{"formula": "VTiGe2Si2", "sg": "F222", "xc": "DFT (PBE)", "formation energy [eV per atom]": -0.37}
{"formula": "FeCo", "case": "film with its surfaces parallel to the (001) planes, ~8 Å thick ({110} of the parent cubic lattice), outermost Fe replaced by Ru", "xc": "DFT (PBE)", "calculated band gap [eV]": 0.00}
{"formula": "Hf6CN5", "sg": "C2/m", "case": "(100) surface, 6.8 Å film", "xc": "DFT (r2SCAN)", "surface energy [J/m²]": 1.55}
{"formula": "(10-10) NiRu surface", "sg": "R-3m", "case": "6.0 Å thin film", "xc": "DFT (r2SCAN)", "work function [eV]": 4.79}
{"formula": "Ga2PAs", "sg": "P-4m2", "case": "(100) surface, 17.7 Å film", "xc": "DFT (PBEsol)", "ionization energy [eV]": 5.02}
{"formula": "SnSb2Te4", "case": "nanosheet", "xc": "DFT (PBEsol)", "electron affinity [eV]": 4.29}
{"formula": "Al2Cu2Pt", "case": "film with its surfaces parallel to the (001) planes, thickness ≈ 13 Å, indexed as {110} in the underlying tetragonal cell, Ag substituted for the outermost Cu", "xc": "DFT (PBE)", "work function [eV]": 3.69}
{"formula": "Hf2Al4C5", "sg": "R-3m", "case": "neutral O at an interstitial site (O_i), 33-atom supercell", "xc": "DFT (PBE)", "density of states within about 0.4 eV of the Fermi level [states/eV per atom]": 0.142}
{"formula": "L12 Ni3Pd", "sg": "Pm-3m", "xc": "AM05", "magnetic moment [μB per atom]": 0.60, "experimental value": "Ni0.75Pd0.25 (alloy, Fm-3m): saturation moment per atom = 0.59 μB"}
{"formula": "(11-20) Zn2BeSSe2 surface", "sg": "P3m1", "case": "9.5 Å thin film", "xc": "hybrid DFT (HSE06)", "calculated smallest direct gap [eV]": 3.441}
{"formula": "(001) MnP-type ZrTe surface", "case": "14.1 Å thin film", "xc": "PET-OMat-S (machine-learned potential)", "surface energy [J/m²]": 0.88}
{"formula": "TaZrHf2Se8", "sg": "C2/m", "xc": "PBE+D3(BJ)", "volume [Å³ per atom]": 23.3}
{"formula": "TaNbW2Se8", "sg": "Pmm2", "case": "neutral Se vacancy (site 4 of 4), 24-atom cell, from the pure elements", "xc": "DFT (LDA)", "remark": "doubtful: it includes the strain energy of another functional's geometry", "formation energy [eV]": 3.77}
{"formula": "(11-20) PdFe surface", "sg": "R-3m", "case": "5.4 Å thin film", "xc": "DFT (PBEsol)", "work function [eV]": 4.28}
{"formula": "ordered BiSbS0.5Te2.5", "sg": "C2/m", "xc": "PBE+D3(BJ)", "formation energy [eV per atom]": -0.20}
{"formula": "ordered Cd0.5Zn0.5TiO3", "sg": "R3", "xc": "DFT (PBEsol)", "lattice constant a [Å]": 5.164, "lattice constant c [Å]": 14.26}
{"formula": "Pt2GeSi", "sg": "P21/m", "case": "(010) surface, 3.7 Å film", "xc": "DFT (PBE)", "work function [eV]": 4.89}
{"formula": "(0001) dhcp Co surface", "sg": "P63/mmc", "case": "4.0 Å thin film", "xc": "DFT (PBE)", "density of states within about 0.2 eV of the Fermi level [states/eV per atom]": 0.740, "spin polarisation near the Fermi level [%]": -56.36, "largest spin moment on one atom [μB]": 1.732}
{"formula": "(11-20) K2HCl surface", "sg": "R-3m", "case": "8.6 Å thin film", "xc": "DFT (PBE)", "ionization energy [eV]": 4.02}
{"formula": "MoSTe", "case": "nanosheet", "xc": "DFT (LDA)", "remark": "doubtful", "electron affinity [eV]": 4.99}
{"formula": "(100) AlIn2Cu3O6 surface", "sg": "C2/m", "case": "10.1 Å thin film", "xc": "RPBE", "remark": "doubtful: it includes the strain energy of another functional's geometry", "surface energy [J/m²]": 1.03}
{"formula": "ZrSnS3Se", "sg": "P3m1", "case": "neutral S interstitial, 24-atom cell, from the pure elements", "xc": "r2SCAN+D3(BJ)", "formation energy [eV]": 1.04}
{"formula": "PdTa2S3Se3", "sg": "Cm", "case": "sheet, 1 layer", "xc": "PBE+D3(BJ)", "remark": "doubtful", "work function [eV]": 5.32}
{"formula": "BaZrTe6", "sg": "Amm2", "case": "sheet, 1 layer", "xc": "DFT (LDA)", "remark": "doubtful", "work function [eV]": 4.71}
{"formula": "Ga3PSb2", "sg": "I-4m2", "case": "(100) surface, 8.5 Å film", "xc": "hybrid DFT (HSE06)", "electron affinity [eV]": 3.93}
{"formula": "SnHfGe4Si2O16", "sg": "Cm", "xc": "DFT (LDA)", "remark": "doubtful: it includes the strain energy of another functional's geometry", "formation energy [eV per atom]": -2.44}
{"formula": "willemite-II Si3N4", "case": "neutral H at an interstitial site (H_i), 28-site supercell, μ_Si at the Si-rich limit", "xc": "DFT (PBE)", "formation energy [eV]": 3.20}
{"formula": "VSSe", "sg": "P63mc", "case": "nanosheet, 1-layer slab", "xc": "PBE+D3(BJ)", "cleavage energy [J/m²]": 0.57}
{"formula": "CuPb2TeO6", "sg": "I4/m", "case": "N dopant on an O site (NO) (1-fold site), substituted fraction x = 1/30", "xc": "DFT (r2SCAN)", "lattice constant a [Å]": 5.405, "lattice constant c [Å]": 8.980, "mean distance from the doped site to its nearest neighbour [Å]": 1.993, "change in volume per atom [%]": 1.278}
{"formula": "HfZr2TiO8", "sg": "Pm", "xc": "DFT (PBE)", "lattice constant a [Å]": 5.592, "lattice constant b [Å]": 3.354, "lattice constant c [Å]": 6.481}
{"formula": "hexagonal diamond Si", "sg": "P63/mmc", "case": "(11-20) surface, 7.7 Å film, hydrogen-capped", "xc": "MACE-MPA-0 (machine-learned potential)", "surface energy relative to the bulk and H2 molecules [J/m²]": 0.034}
{"formula": "(11-20) ordered Mg0.5Hg0.5Se0.5Te0.5 surface", "sg": "P3m1", "case": "6.7 Å thin film", "xc": "PET-MAD-S 1.6 (machine-learned potential)", "surface energy [J/m²]": 0.28}